When monoclinic SnGe$_3$Se$_4$ [Pm, #6] (+1.12% shear deformation between [010] and [001]) is calculated with LAK, the hole conductivity effective mass (directional harmonic mean) is 0.343 m_0.
We ran GW (G0W0@PBEsol) on zinc-blende SiGe [F-43m] and found that its calculated minimum direct band gap is 2.708 eV.
We ran LDA on hexagonal La$_3$ScGe$_3$ [P$\bar{6}$m2, #187] and found that its average volume per atom is 26.9 Å3/atom.
We ran PBE on orthorhombic ZrNb$_2$CN$_2$ [Immm, #71] and found that its enthalpy of formation is -1.11 eV atom⁻¹.
We ran HSE06 on a 2D sheet of MnBi$_2$Te$_4$ (remark: doubtful: the step to a band edge, which was taken from another method's bands, may not hold here) and found that its ionization energy is 5.24 eV.
When Li4TeO5 [P-1] is calculated with PBEsol, the average electron effective mass is 0.65 m_0.
When trigonal Ge$_3$Si [P3m1, #156] is calculated with SevenNet-l3i5 (machine-learned potential), the enthalpy of formation is 0.02 eV atom⁻¹.
When NbSeS [P-6m2] is calculated with GFN1-xTB (tight binding), the calculated electronic band gap is 0.00 eV.
We ran PBEsol on trigonal WTiCN [P$\bar{3}$m1, #164] (ε$_{biax}$ = +1.5% in the (0001) plane) and found that its average volume per atom is 10.3 Å3/atom.
When Ag6Al5GaO12 [P-31m] is calculated with MACE-MPA-0 (machine-learned potential), the average volume per atom is 11.7 Å3/atom.
When cubic K$_2$GaBO$_4$ [F$\bar{4}$3m, #216] (external pressure of 5 GPa) is calculated with PBEsol, the calculated electronic band gap is 3.61 eV.
We ran LDA on InGaSe2 [P-6m2] (remark: doubtful: it includes the strain energy of another functional's geometry) and found that its enthalpy of formation is -0.49 eV atom⁻¹.
When trigonal WMoSe$_2$Te$_2$ [P3m1, #156] (ε$_{biax}$ = +2.25% in the (0001) plane) is calculated with PBEsol (remark: doubtful), the average electron effective mass is 0.53 m_0.
We ran GFN1-xTB (tight binding) on rhombohedral AlB$_3$N$_2$P$_2$ [R3m, #160] (external pressure of 6 GPa) and found that its average volume per atom is 10.2 Å3/atom.
When trigonal FeAl$_2$F$_9$ [P$\bar{3}$m1, #164] is calculated with PBE+U, the enthalpy of formation is -3.47 eV atom⁻¹.
When a sheet of TlI is calculated with SCAN, the electron affinity χ is 2.47 eV.
When MoPt2-type VPt$_2$ is calculated with r2SCAN, the electronic density of states near the Fermi level (within about 0.2 eV) is 0.648 states/eV per atom and the mean Fermi velocity ⟨v$_F$⟩ is 4.921 10⁵ m/s.
We ran HSE06 on a sheet of GaTe (on the lattice of GaSe) and found that its ionization energy is 4.94 eV.
When orthorhombic WRe$_2$ [Fmmm, #69] is calculated with SevenNet-0 (machine-learned potential), the enthalpy of formation is 0.02 eV atom⁻¹.
When bcc tin [Im$\bar{3}$m, #229] (external pressure of 0.5 GPa) is calculated with GFN1-xTB (tight binding), the average volume per atom is 19.5 Å3/atom. In the lab, Sn (I41/amd) at ambient pressure shows a volume of 27.06 Å³/atom (298 K, diffraction).
We ran PBE on CoNiSiS4 [Cm] and found that its electronic density of states near the Fermi level (within about 0.2 eV) is 0.455 states/eV per atom.
We ran r2SCAN on pyrite-type iron ditelluride (remark: doubtful: it includes the strain energy of another functional's geometry) and found that its E − E(Pnnm) is 56.44 meV atom⁻¹.
When Al3CuS3Te2 [P-62m] (on the lattice of Sc3CuS3Te2) is calculated with PBEsol, the electronic density of states near the Fermi level (within about 0.2 eV) is 0.253 states/eV per atom.
We ran PBE on trigonal platinum dibismuthide [P31m, #157] and found that its electronic density of states near the Fermi level (within about 0.2 eV) is 0.404 states/eV per atom.
We ran HSE06 on a sheet of Bi2Te3 and found that its electron affinity χ is 4.48 eV.
We ran PET-OMat-S (machine-learned potential) on 4H-silicon carbide (ε$_{biax}$ = -4.5% in the (0001) plane) and found that its energy relative to the unstrained structure is 84.74 meV atom⁻¹ and its avg. in-plane stress (+ = tension) is -31.16 GPa.
We ran r2SCAN on WMo [Cmme] and found that its aggregate shear-wave velocity V$_S$ is 3.143 km/s and its Debye temperature Θ$_D$ from the average sound velocity is 415.6 K.
We ran PBEsol on Pd2TeSeS2 [Pc] (+3.6% uniaxial strain along [001], other dimensions held) (remark: doubtful: it relaxed to a cell whose proportions differ from the given one's by over 8%) and found that its energy relative to the unstrained structure is 1.389 meV atom⁻¹ and its uniaxial stress σ (positive in tension) is 0.634 GPa.
When Ta4NbCrC4 [C2/m] is calculated with PET-OMat-S (machine-learned potential), the enthalpy of formation is -0.45 eV atom⁻¹.
When tetragonal BaSn$_2$P$_2$ [I4/mmm, #139] is calculated with RPBE (remark: doubtful: it includes the strain energy of another functional's geometry), the enthalpy of formation is -0.17 eV atom⁻¹.
When a 2D sheet of germanium monosulfide (-1.2% equibiaxial in-plane strain) is calculated with revPBE, the ionization energy is 5.10 eV.
When rhombohedral Cd$_4$SeTe$_3$ [R$\bar{3}$m, #166] is calculated with PBE, the enthalpy of formation is -0.32 eV atom⁻¹.